Simulation summary

Compound, Space group, System, measured, Method, Remark, Result
Sr2In6Ge, P-3m1, -, -, r2SCAN meta-GGA, -, formation energy -0.4 eV/atom
YbH₄P₂, I4₁/amd, -, -, r2SCAN meta-GGA, 4f levels left out, directionally averaged hole effective mass (harmonic mean) 0.656 mₑ
Cu₃Al₅, C2/m, at a pressure of 16 GPa, -, r2SCAN meta-GGA, -, unit-cell edge length a 10.97 Å; b 2.666 Å; lattice parameter c 8.490 Å; density ρ 5.411 g/cm³; average nearest-neighbour interatomic distance 2.494 Å; minimum distance from Cu to its nearest neighbors 2.492 Å
SrIrNi, Imma, -, -, HSE06 hybrid DFT, -, N(E) within ~0.2 eV of EF 0.452 states/eV per atom
Ni4Zn5, I4/mmm, -, -, DFT (PBEsol), -, volume 12 A^3/atom
Zr₃Bi₂Sb, Cmcm, -, -, DFT (PBEsol), -, volume 24 A^3/atom
CrNi₃, R3̄m, -, -, PET-OMat-S (machine-learned potential), -, volume 11 A^3/atom
ScNbCoZn, P4mm, -, -, MACE-MPA-0 (machine-learned potential), -, volume 16 A^3/atom
Sr₆SSe₃Te₂, C2/m, -, -, r2SCAN meta-GGA, doubtful, effective mass of electrons 0.38 mₑ
NiGeO₃, R3̄, "R3̄-type order, 25% pairs of dissimilar atoms", -, HSE06 hybrid DFT, -, largest local magnetic moment (spin contribution) 1.746 Bohr magnetons
Ca₂CuGa₃Al₄, P4̄m2, -, -, HSE06 hybrid DFT, -, C33 151.9 GPa; C44 40.41 GPa; VRH Poisson's ratio 0.237; polycrystalline longitudinal sound velocity 5.558 km s⁻¹; isotropic aggregate VS 3.262 km s⁻¹; elastic Debye temperature θD 399.8 K
NiAs-type zirconium monotelluride, -, -, -, OFR2, -, formation energy -0.9 eV/atom
ordered NbAs₀.₅P₀.₅, Cm, +1.5% uniaxial strain parallel to [001], -, LAK, -, N(E) within ~0.4 eV of EF 0.239 states/eV per atom
PCl₂, P1̄, -, -, r²SCAN+D3(BJ), -, "computed direct gap Eg,dir 2.788 eV"
ScCuPb, P6₃mc, -, -, DFT (PBEsol), -, lowest optical phonon frequency at Γ (imaginary shown as negative) 74.39 cm^-1
V₂Mn₃Al, P4/mmm, -, -, vdW-DF-C09, doubtful, magnetization M 0.4 μB per atom
SnGeS₃, P3̄1m, cell parameters taken from SnGeSe₃, -, DFT-LDA, -, N(E) within ~0.2 eV of EF 0.550 states/eV per atom
SnGeSSe, Pm, +1.5% shear strain between [100] and [001], -, GLLB-SC, -, computed electronic band gap 0.7 eV
PtSbS, P2₁3, at a pressure of 4 GPa, -, r2SCAN meta-GGA, -, R(589 nm) 35.19 %; n(589 nm) 3.261; extinction coefficient k at 589 nm 1.403; n(193 nm) 1.905; extinction coefficient k at 193 nm 2.125
PbSnZnSe₃, P2₁/m, -, -, HSE06 hybrid DFT, -, average of the 4 shortest interatomic distances from the Zn site 2.504 Å
BaLuP₂O₈, P3̄m1, "(0001) biaxial strain, ε = -2%", -, BEEF-vdW, -, volume 16 A^3/atom
antiperovskite Ca3SnO, Pm-3m, "+1.5% uniaxial strain along [111], other dimensions held", -, WC, -, strain energy per atom 2.045 meV/atom; tension-positive uniaxial stress 1.970 GPa
Ca₂V₂S₃O₃, Fmm2, -, -, r2SCAN meta-GGA, not the ground state; doubtful: it relaxed to a cell whose proportions differ from the given one's by over 8%, volume 16 A^3/atom
Hf₄Ta₄MnFe₇, P4̄3m, -, -, OFR2, -, volume 14 A^3/atom
CaLaY₂Te₄, Cmmm, -, -, PET-OMat-S (machine-learned potential), -, energy per atom referenced to the P2/m atomic arrangement 18.98 meV/atom
Na₃BrI₂, Imm2, -, -, DFT (PBEsol), -, lowest optical phonon frequency at Γ (imaginary shown as negative) 27.42 cm^-1; average high-frequency dielectric constant 2.578; static refractive index n(0) averaged over directions 1.606
Hf₄Te₃SeH₄I₄, R3m, -, -, r²SCAN+rVV10, -, volume 22 A^3/atom
Zr₃Ge, Pm3̄n, -, -, WC, -, N(E) within ~0.2 eV of EF 1.321 states/eV per atom
ZnCuSn₂O₆, R3, -, -, MACE-MPA-0 (machine-learned potential), -, volume 12 A^3/atom
Kr, Im-3m, -, Kr (Fm-3m): band gap = 11.6 eV (exciton series limit in absorption and reflection), DD-RSH-CAM, -, "computed direct gap Eg,dir 12.57 eV"
C₄O₂S₄, P2₁/c, at a pressure of 0.5 GPa, -, HSE06+D3, -, largest O–ligand distance in the first coordination shell 1.210 Å; change in cell volume -5.742 %
C₅H₁₃O₃P, P2₁/c, at a pressure of 2 GPa, -, r²SCAN+D3(BJ), -, density ρ 1.522 g/cm³; average nearest-neighbour interatomic distance 1.135 Å; minimum distance from H to its nearest neighbors 1.017 Å; largest H–ligand distance in the first coordination shell 1.094 Å; change in cell volume -13.65 %